{"compound": "CeRhSi", "space_group": "Pnma, orthorhombic", "method": "r2SCAN", "volume per atom [Å³/atom]": 18}
{"compound": "LaCoNi2", "space_group": "R3m, rhombohedral", "method": "r2SCAN", "volume per atom [Å³/atom]": 18}
{"compound": "Sc3Au", "space_group": "Pnma, orthorhombic", "method": "r2SCAN", "volume per atom [Å³/atom]": 22}
{"compound": "KSmHP3O10", "space_group": "P-1, triclinic", "method": "r2SCAN", "volume per atom [Å³/atom]": 13}
{"compound": "GdFe(CN)6·4H2O", "space_group": "Cmcm", "method": "r²SCAN+rVV10", "volume per atom [Å³/atom]": 12, "expt.": "volume = 12.37 Å³/atom (173 K, diffraction)"}
{"compound": "RbSrBiBr6", "space_group": "P-31c, trigonal", "method": "r²SCAN+rVV10", "volume per atom [Å³/atom]": 40}
{"compound": "Ba2GeSbTe5", "space_group": "Cmc21, orthorhombic", "method": "r²SCAN+rVV10", "volume per atom [Å³/atom]": 36}
{"compound": "Cu3CrF8", "space_group": "C2, monoclinic", "method": "r²SCAN+U", "volume per atom [Å³/atom]": 13}
{"compound": "YNi2Ge2", "space_group": "P4/nmm, tetragonal", "method": "r2SCAN", "volume per atom [Å³/atom]": 16}
{"compound": "La3CoTe", "space_group": "P63/m, hexagonal", "method": "r²SCAN+rVV10", "volume per atom [Å³/atom]": 29}
{"compound": "ordered AgSn0.5Si0.5S2", "space_group": "Pmn21, orthorhombic", "method": "r2SCAN", "volume per atom [Å³/atom]": 23}
{"compound": "Rb6OSe2", "space_group": "P-3m1, trigonal", "method": "r²SCAN+rVV10", "volume per atom [Å³/atom]": 32}
{"compound": "Li5AgCl6", "space_group": "C2/m, monoclinic", "method": "r2SCAN", "volume per atom [Å³/atom]": 18}
{"compound": "Pb2DyUS6", "space_group": "R3, rhombohedral", "method": "r²SCAN+rVV10", "volume per atom [Å³/atom]": 27}
{"compound": "Ca3Mg7Ir4", "space_group": "C2/m, monoclinic", "method": "r2SCAN", "volume per atom [Å³/atom]": 21}
{"compound": "VS2", "space_group": "R-3m, rhombohedral", "method": "r²SCAN+rVV10", "volume per atom [Å³/atom]": 18}
{"compound": "La2AgBi", "space_group": "P4/mmm, tetragonal", "method": "r²SCAN+rVV10", "volume per atom [Å³/atom]": 30}
{"compound": "K2IrH2F8", "space_group": "P21/c, monoclinic", "method": "r2SCAN", "volume per atom [Å³/atom]": 14}
{"compound": "Rb3Ag4Cl9", "space_group": "R-3m, rhombohedral", "method": "r²SCAN+rVV10", "volume per atom [Å³/atom]": 26}
{"compound": "C10H8N2S2", "space_group": "P21/c, monoclinic", "method": "r²SCAN+rVV10", "volume per atom [Å³/atom]": 10, "expt.": "volume = 10.94 Å³/atom (153 K, diffraction)"}
{"compound": "C6H14O5", "space_group": "P21", "method": "r²SCAN+rVV10", "volume per atom [Å³/atom]": 8, "expt.": "volume = 7.96 Å³/atom (150 K, diffraction)"}
{"compound": "lammerite (Cu3(AsO4)2)", "space_group": "P21/c", "method": "r²SCAN+U", "volume per atom [Å³/atom]": 11, "expt.": "volume = 11.37 Å³/atom (diffraction)"}
{"compound": "CoAuZn6", "space_group": "C2/m, monoclinic", "method": "r2SCAN", "volume per atom [Å³/atom]": 14}
{"compound": "Sc3RhPd2Sn3", "space_group": "P-62m, hexagonal", "method": "r2SCAN", "volume per atom [Å³/atom]": 19}
{"compound": "Sc3MgPd4", "space_group": "R-3m, rhombohedral", "method": "r2SCAN", "volume per atom [Å³/atom]": 17}
{"compound": "CaCuAg", "space_group": "P-6m2, hexagonal", "method": "r2SCAN", "volume per atom [Å³/atom]": 21}
{"compound": "Rh3Be5", "space_group": "Cmmm, orthorhombic", "method": "r2SCAN", "volume per atom [Å³/atom]": 10}
{"compound": "Tl3Nd2ErSe6", "space_group": "C2/m", "method": "r²SCAN+rVV10", "volume per atom [Å³/atom]": 30}
{"compound": "C10H10Cl4CuN2S", "space_group": "P-1, triclinic", "method": "r²SCAN+rVV10", "volume per atom [Å³/atom]": 12}
{"compound": "Hg2AuInS4", "space_group": "I-42m, tetragonal", "method": "r²SCAN+rVV10", "volume per atom [Å³/atom]": 25}
{"compound": "LiMnNpO6", "space_group": "P42nm", "method": "r2SCAN", "volume per atom [Å³/atom]": 11}
{"compound": "Sc3Fe2Zn", "space_group": "P4/mmm, tetragonal", "method": "r2SCAN", "volume per atom [Å³/atom]": 18}